Computed values

r2SCAN predicts that Co3Pd5Ni2 [P3m1] (at 7.5 GPa) has an average volume per atom of 12.7 Å³ per atom. PBEsol gives HfZr3O8 [P-42m] (-1% biaxial strain in the (110) plane) an average volume per atom of 10.9 Å³ per atom. LDA gives SC16 GaAs (+3% equibiaxial strain in (111)) an average volume per atom of 21.3 Å³ per atom. In the lab, unstrained GaAs (F-43m) shows a volume of 22.59 Å³/atom (diffraction). PBEsol gives K5AuAs2 [P63/mmc] (+0.8% biaxial strain in the (10-10) plane) an average volume per atom of 34.0 Å³ per atom. Experiment gives unstrained K5AuAs2 (P63/mmc) a volume of 34.15 Å³/atom (diffraction). PBEsol gives Ga<sub>2</sub>In<sub>2</sub>AsSb<sub>3</sub> [Pm] an average volume per atom of 30.0 Å³ per atom. PBE gives Al<sub>2</sub>AsBi [P3m1] an average volume per atom of 28.2 Å³ per atom. r2SCAN predicts that In<sub>5</sub>AlP<sub>4</sub>As<sub>2</sub> [P3m1] (-1% equibiaxial strain in (0001)) has an average volume per atom of 25.3 Å³ per atom. PET-OMat-S (machine-learned potential) gives Nb<sub>2</sub>Cr<sub>2</sub>CN [P4mm] (-3% strain applied along the [100] axis) an average volume per atom of 11.4 Å³ per atom. SevenNet-l3i5 (machine-learned potential) gives SrPbSn<sub>2</sub>O<sub>6</sub> [Pmn2<sub>1</sub>] an average volume per atom of 13.9 Å³ per atom. PBE+D3(BJ) predicts that ReMo₂WS₈ [P3m1, #156] (+2% biaxial strain in the (0001) plane) has an average volume per atom of 17.7 Å³ per atom. MACE-MPA-0+D3(BJ) (machine-learned potential) gives TaVO5 [Pmm2] an average volume per atom of 13.2 Å³ per atom. When TaVO5 (Pnma) is measured, the volume is 16.19 Å³/atom (diffraction). PBE+U gives Pb2RuMnO6 [I4/m] an average volume per atom of 12.8 Å³ per atom. r2SCAN+D3(BJ) predicts that Bi<sub>5</sub>SbSe<sub>2</sub>Te<sub>7</sub> [P3m1] (+0.5% equibiaxial strain in (0001)) has an average volume per atom of 33.3 Å³ per atom. PET-OMat-S+D3(BJ) (machine-learned potential) gives Ga2InN3 [P-3m1] an average volume per atom of 10.6 Å³ per atom. rev-vdW-DF2 gives WMo<sub>3</sub>Te<sub>8</sub> [Imm2] (-0.5% equibiaxial strain in (010)) an average volume per atom of 25.2 Å³ per atom. PBE gives TiO2 [P42/nmc] an average volume per atom of 10.2 Å³ per atom. Measurements on TiO2 (P42/mnm) find a volume of 10.39 Å³/atom (300 K, diffraction). PBE gives RuW2NbO8 [Cmmm] (at 6 GPa) an average volume per atom of 11.1 Å³ per atom. PBE gives Sc<sub>3</sub>BTl [Pm-3m] an average volume per atom of 20.6 Å³ per atom. Experimentally, Sc3BTl (Pm-3m) has a volume of 18.47 Å³/atom (diffraction). PET-OMat-S (machine-learned potential) predicts that Ge<sub>3</sub>Si [P-6m2] has an average volume per atom of 22.9 Å³ per atom. PBEsol predicts that TaNb<sub>3</sub>Si<sub>3</sub>Ge [Pm] (-1.2% strain applied along the [001] axis) has an average volume per atom of 16.0 Å³ per atom. PBEsol predicts that RbAgF<sub>3</sub> [Pm-3m] (+1% strain applied along the [111] axis) has an average volume per atom of 16.3 Å³ per atom. In experiments on unstrained RbAgF3 (I4/mcm), the volume is 16.94 Å³/atom (diffraction). PBEsol gives delafossite CuInO<sub>2</sub> [R-3m] an average volume per atom of 13.7 Å³ per atom. As measured, it has a volume of 13.60 Å³/atom (diffraction). r2SCAN+rVV10 predicts that CdZnO<sub>2</sub> [P4/mmm] has an average volume per atom of 11.9 Å³ per atom. PET-OMat-S (machine-learned potential) gives Hf<sub>3</sub>V<sub>2</sub>CN<sub>4</sub> [R3m] an average volume per atom of 10.8 Å³ per atom. PBEsol gives In<sub>3</sub>GaS<sub>4</sub> [I-42m] an average volume per atom of 23.2 Å³ per atom. TPSS gives S [Pm-3m] an average volume per atom of 17.4 Å³ per atom. As measured, S (Fddd) has a volume of 26.15 Å³/atom (293 K, diffraction). PBE+D3 gives Mg3Zn2O5 [I4/mmm] (at 5 GPa) an average volume per atom of 9.3 Å³ per atom. PET-MAD-S 1.6 (machine-learned potential) predicts that MgZn [Pm-3m] has an average volume per atom of 17.2 Å³ per atom. WC predicts that tetragonal perovskite SrHfO<sub>3</sub> has an average volume per atom of 13.5 Å³ per atom. GFN1-xTB (tight binding) gives GeSi3 [R-3m] an average volume per atom of 22.5 Å³ per atom. MACE-MPA-0 (machine-learned potential) gives HfZrSi<sub>2</sub>O<sub>8</sub> [I-4m2] (+1.5% equibiaxial strain in (001)) an average volume per atom of 11.4 Å³ per atom. PBE predicts that KLaRu2O6 [P4/mmm] has an average volume per atom of 12.4 Å³ per atom.